First-principles data

compound; space group; system; observed; method; remark; result
tetragonal PTO; P4mm; -; formation enthalpy = -1191 kJ/mol (single crystal, 298 K, Knudsen effusion mass spectrometry with DSC heat capacities); DFT-PBE; -; formation energy -2.30 eV per atom
orthorhombic HoCr6Al6; Immm; -; -; DFT-PBE; -; "a 5.043 Å; unit-cell parameter b 8.669 Å; length of lattice vector c 8.793 Å"
tetragonal Rb3BrI2; P4/mmm; -; -; PET-OMAD-S (machine-learned potential); -; formation energy -1.65 eV per atom
orthorhombic PZT 50/50; Pmm2; +1.2% biaxial strain in the (010) plane; -; DFT-PBE; -; "a 4.077 Å; unit-cell parameter b 7.910 Å; length of lattice vector c 4.517 Å; crystallographic density D_x 7.403 g/cc; average nearest-neighbor distance 2.040 Å; minimum first-shell distance around Ti 1.743 Å"
Pb2HfSnO6; Amm2; -; -; DFT-PBEsol; -; computed E_g 2.33 eV
tetragonal FePt2Ni; P4/mmm; -; -; DFT-PBE; -; "density of states within about 0.2 eV of the Fermi energy 0.862 states/eV per atom; spin polarization ratio near the Fermi energy -54.02 %; largest on-site spin moment 3.185 μB"
Ge5Si7; P3m1; +2% uniaxial strain along [1-100]; -; hybrid DFT (HSE06); -; computed E_g 0.56 eV
monoclinic NbWN2I2; Cm; -; -; MACE-MPA-0 (machine-learned potential); doubtful: it includes the strain energy of another functional's geometry; formation energy 0.00 eV per atom